DFT results

formula	symmetry	system	functional	theoretical bandgap [eV]	observed
Au3NbSe4	P-43m, No. 215	-	PBEsol	0.4	-
β-GaSe	P63/mmc, No. 194	pressurized to 1 GPa	GW (G0W0 from HSE06)	2.2	GaSe (P63/mmc) at ambient pressure: band gap 1.98 eV (295 K, optical absorption)
MnCoNiTl	F-43m, No. 216	-	r2SCAN	0.0	-
AsTaO4	Cm, No. 8	-	vdW-DF-cx	2.5	-
Ba3SiSeS3O	R3m	-	HSE06	3.8	-
Zn5S2Se2Te	R3m, No. 160	(10-10) plane strained biaxially by -1.5%	LDA	0.2	-
Cu2AlBSe4	I-4, No. 82	-	PBEsol	1.4	-
TaMo2N3	Amm2, No. 38	in the TaNb2N3 lattice	PBEsol	0.0	-
Ba2MgCdZn2Se6	C2/m, No. 12	(010) plane strained biaxially by -1.6%	HSE06	2.7	-
LaScSbTe	R3m	on the lattice of LaYSbTe	HSE06	0.0	-
ScZnAlO4	Imma, No. 74	-	r²SCAN+D3(BJ)	4.1	-
K4Na2AsBi	P-6m2, No. 187	-	HSE06	0.4	-